Simulation summary

SnMoTe4 [Cm]
functional: DFT (LDA)
remark: without LO-TO splitting
highest zone-center phonon: 225 cm-1

BeO [F-43m]
functional: HISS
remark: without LO-TO splitting
highest zone-center phonon: 743 cm-1
experimental value: BeO (bromellite, P63mc): highest zone-centre phonon 1097 cm⁻¹ (Raman)

ordered KC2N2I0.5Br0.5 [C2/m, no. 12]
functional: DFT (r2SCAN)
remark: doubtful: the cell and its end members may not have kept one structure
energy of mixing from KC2N2I and KC2N2Br in the C2/m structure: 0.788 meV/atom

Pd8TeS [P-4], -0.8% biaxial strain in the (001) plane
functional: DFT (r2SCAN)
lattice constant a: 5.251 Å
lattice constant c: 5.790 Å
density: 10.52 g/cm³
mean distance to the nearest neighbour: 2.425 Å
shortest distance from S to its first shell of neighbours: 2.389 Å
longest distance from S to its first shell of neighbours: 2.437 Å

H1 Na1 Se1 Zn1 [R-3m, no. 166], +0.75% biaxial strain in the (11-20) plane
functional: DFT-PBEsol
remark: without LO-TO splitting
highest zone-center phonon: 1627 cm-1

Be4Te3O [P-43m]
functional: rSCAN
remark: doubtful: it includes the strain energy of another functional's geometry
energy of mixing from BeTe and BeO in the F-43m structure: 432.1 meV/atom

Hf1 Pd1 [P4/nmm, no. 129]
functional: r2SCAN+SOC
density of states within about 0.2 eV of the Fermi level: 0.758 states/eV per atom

ordered Ba0.25Sr0.5Ca0.25Se0.5S0.5 [P2/m, no. 10]
functional: DFT (r2SCAN)
remark: doubtful
electron effective mass: 0.42 m_e

tetragonal strontium hafnate, +1% biaxial strain in the (001) plane
functional: DD-RSH-CAM
theoretical band gap: 6.93 eV
experimental value: unstrained SrHfO3 (cubic perovskite, Pm-3m): band gap 6.1 eV

ordered Sr0.8Ca0.2S [I4/mmm, no. 139]
functional: mBEEF
theoretical smallest direct gap: 3.374 eV

Cu2In [Fd-3m]
functional: DFT (r2SCAN)
remark: doubtful: the average over energy may be far from the value at the Fermi level itself, and can even change the other way
density of states within about 0.2 eV of the Fermi level: 0.223 states/eV per atom

F8 Li5 Y1 [I-4m2, no. 119]
functional: SevenNet-l3i5 (machine-learned potential)
volume: 10.5 Å³/atom

Ga2 Ir2 Mg1 Y1 [P-3m1, no. 164], +1% biaxial strain in the (0001) plane
functional: DFT (r2SCAN)
strain normal to the (0001) plane: -0.966 %

As1 Na1 Sn1 [R3m, no. 160]
functional: DFT-PBEsol
elastic Debye temperature: 217.3 K

Cd2Hg4Se3S3 [P1]
functional: r2SCAN+rVV10
formation energy: -0.42 eV/atom

Au1 Ga1 Zr1 [F-43m, no. 216], -0.75% uniaxial strain along [001]
functional: DFT-PBEsol
theoretical smallest direct gap: 0.577 eV

rock-salt tin telluride
functional: AM05
volume: 31.2 Å³/atom
experimental value: volume 31.55 Å³/atom (diffraction)

In2 N4 Sc1 Y1 [P2/m, no. 10], +1.2% biaxial strain in the (001) plane
functional: DFT (r2SCAN)
theoretical smallest direct gap: 2.385 eV

Cu2 Mg1 S2 Se2 Si1 [Fmm2, no. 42]
functional: SOGGA11
remark: doubtful
mean electronic relative permittivity: 7.881
long-wavelength refractive index (mean over directions): 2.807

Ge2 La2 Nb1 Ti1 [P-4m2, no. 115]
functional: DFT (LDA)
theoretical band gap: 0.00 eV

As1 Nb1 Zr1 [P4/nmm, no. 129]
functional: optB88-vdW
density of states within about 0.2 eV of the Fermi level: 0.604 states/eV per atom

Ba4 O1 Te3 [Pm-3m, no. 221]
functional: DFT (r2SCAN)
formation energy: -1.96 eV/atom

Ge2 Si2 V1 W1 [C2/m, no. 12], on the lattice of TaWGe2Si2
functional: DFT (r2SCAN)
theoretical band gap: 0.00 eV

Ag1 Al1 Cd2 S4 [I-42m, no. 121]
functional: DFT-PBEsol
remark: without LO-TO splitting
highest zone-center phonon: 422 cm-1

A15 V3Au [Pm-3n, no. 223], -0.8% biaxial strain in the (110) plane
functional: DFT (r2SCAN)
volume: 14.1 Å³/atom
experimental value: unstrained V3Au (Pm-3m): volume 15.57 Å³/atom (diffraction)

stibnite Sb2S3 [Pnma], +4.5% biaxial strain in the (001) plane
functional: PET-OMat-S+D3(BJ) (machine-learned potential)
volume: 24.7 Å³/atom
experimental value: unstrained Sb2S3 (Pnma): volume 24.33 Å³/atom (225 K, diffraction)

Mo1 Ta4 Ti1 [C2/m, no. 12], +1.5% uniaxial strain along [100], other dimensions held
functional: DFT-PBEsol
remark: without LO-TO splitting
highest zone-center phonon: 236 cm-1

Ba2LaTaO6 [C2/m], at 5 GPa
functional: ωB97X
theoretical band gap: 10.29 eV

N1 Nb1 O2 Sr1 [Ima2, no. 46]
functional: evGW@r2SCAN
theoretical smallest direct gap: 3.353 eV
experimental value: N1 Nb1 O2 Sr1 (alloy, I4/mcm): band gap 1.9 eV (optical absorption edge)

Ga1 Hg2 K1 Te4 [I-42m, no. 121]
functional: DFT (LDA)
theoretical band gap: 0.00 eV

Ga3 Ir1 Rh2 [P4/mmm, no. 123]
functional: DFT (r2SCAN)
formation energy: -0.63 eV/atom

ZrV4Mo [F-43m]
functional: PET-MAD-S 1.6 (machine-learned potential)
volume: 15.1 Å³/atom